Computed values

When ordered In0.75Ga0.25N (P3m1) (-1% biaxial strain in the (0001) plane) is calculated with DFT (PBEsol), the strain normal to the (0001) plane is 0.689 %.
When TiAg (P4/nmm) (on the lattice of TiCd) is calculated with DFT (PBE), the density of states within about 0.2 eV of the Fermi level is 0.707 states/eV per atom.
When Ti3GeO8 (Cm) is calculated with SevenNet-0 (machine-learned potential), the formation energy is -2.7 eV per atom.
When Br2 Cl1 Cs1 Pb1 (P4/mmm) is calculated with PET-OMAD-S (machine-learned potential), the lowest optical phonon at the zone centre (negative if imaginary) is -33.37 cm⁻¹.
We ran DFT (PBEsol) on Ba2 O6 Pb1 Ti1 (P4/mmm) and found that its formation energy is -2.5 eV per atom.
When As2 Ga1 In3 P2 (Pmm2) is calculated with LAK, the formation energy is -0.5 eV per atom.
We ran PET-OMat-S (machine-learned potential) on ordered Hf0.5Zr0.5N (P-6m2) and found that its volume is 12 Å³ per atom.
We ran TPSS on Mg1 O2 Sn1 (P21/m) and found that its hole mass (harmonic mean over directions) is 1.173 m_e.
When Ag3NbS4 (P-43m) is calculated with PET-MAD-S 1.6 (machine-learned potential), the bulk modulus is 22 GPa.
We ran DFT (r2SCAN) on Cs2MnSn3O9 (P63/mmc) and found that its net magnetic moment is 0.0 μB per atom.
When B1 C1 Pd4 (I422) (on the lattice of Ni4BC) is calculated with DFT (PBEsol), the density of states within about 0.2 eV of the Fermi level is 0.290 states/eV per atom.
When Co2 Fe1 Si1 (Fm-3m) is calculated with DFT (PBE), the mean Fermi velocity is 2.852 10⁵ m/s and the largest spin moment on one atom is 2.773 μB. In the lab, Co2 Fe1 Si1 (Fm-3m) shows an ordered moment of 2.6 μB (L2_1 full Heusler, for Fe, 300 K, XMCD at L2).
We ran LAK on Ge and found that its bulk modulus is 63 GPa. In experiments on it, the bulk modulus is 77 GPa (diamond cubic).
We ran rSCAN on I1 P1 W1 (P-6m2) (at 8 GPa) and found that its density of states within about 0.2 eV of the Fermi level is 0.431 states/eV per atom.
We ran DFT (PBEsol) on As2 O1 Si1 Ti1 (Cm) and found that its density is 4.685 g/cm³, its mean distance to the nearest neighbour is 2.007 Å, its lattice constant a is 5.349 Å, its lattice constant b is 4.877 Å, its lattice constant c is 7.043 Å and its β of the conventional cell is 111.1 °.
When Hg2Mg3S4Se (R3m) (-1% biaxial strain in the (0001) plane) is calculated with DFT (PBEsol), the volume is 24 Å³ per atom.
We ran DFT (PBE) on Fe1 Ge2 Rh4 Sn1 (Pbam) and found that its formation energy is -0.3 eV per atom.
We ran DFT-LDA on S2 Zr1 (P42/nmc) and found that its formation energy is -1.6 eV per atom. Experimentally, S2 Zr1 (P-3m1) has a formation enthalpy of -135.3 kcal/mol (298 K).
When Ir is calculated with vdW-DF-C09, the elastic constant C44 is 270.1 GPa, the Poisson's ratio (Hill average) is 0.242, the longitudinal speed of sound in a polycrystal is 5.447 km/s, the transverse speed of sound in a polycrystal is 3.178 km/s and the elastic Debye temperature is 433.6 K. Measurements on it find a C44 of 270 GPa (0 K), a Poisson's ratio of 0.26, a longitudinal speed of sound of 5380 m/s (fcc, 293 K), a transverse speed of sound of 3050 m/s (fcc) and a Debye temperature of 420 K (calorimetric, limit T to 0 K).
When spinel MgSc2S4 (started as I-42d) is calculated with hybrid DFT (HSE06), the calculated band gap is 2.6 eV. Experiment gives it a band gap of 3.0 eV (powder, 300 K, optical).
When GeSiO4 (Cm) (Cm order with 50% unlike pairs) is calculated with DFT-LDA (remark: doubtful: it includes the strain energy of another functional's geometry), the energy relative to the Cm order with 75% unlike pairs is -0.997 meV/atom.
When ordered Ge0.25Si0.75 (P2/m) is calculated with DFT (PBE) (remark: doubtful: the gap is so narrow that the bands may be inverted), the hole mass (harmonic mean over directions) is 0.203 m_e.
We ran CHGNet 0.3.0 (machine-learned potential) on Co6 Cu1 (R-3m) (+2% biaxial strain in the (0001) plane) and found that its energy relative to the unstrained cell is 6.510 meV/atom and its mean in-plane stress, positive in tension is 4.935 GPa.
We ran DFT-LDA on Al1 Ba1 Ge1 H1 (P3m1) (-0.75% uniaxial strain along [0001]) and found that its energy relative to the unstrained cell is 0.202 meV/atom and its uniaxial stress, positive in tension is -0.424 GPa.